Benchmark for RbLiNd2Mo4O16 (C2/c)

### Volume
| source | value | notes |
|---|---|---|
| r2SCAN | 14.13 Å³/atom | calculated |
| lab | 14.05 Å³/atom | diffraction |